formula	symmetry	case	method	remark	result	measured
chalcopyrite AgFeSe2	I-42d	on the r2SCAN structure	HSE06	-	computed band gap 1.70 eV	band gap = 0.23 eV (chalcopyrite)
titanium aluminum carbide (Ti3AlC2)	No. 194	-	PBEsol, harmonic, on the crystal relaxed again in that	without LO-TO splitting	top optical phonon 673 cm⁻¹	highest zone-centre phonon = 658 cm⁻¹ (Raman scattering)
orthorhombic BaI2	No. 62	-	r2SCAN+rVV10	-	energy of formation -2.10 eV per atom	formation enthalpy = -605 kJ/mol (298 K)
B2 MgAg	Pm-3m	-	r2SCAN+D4	-	lattice constant a 3.292 Å	a = 3.287 Å (CsCl type (B2))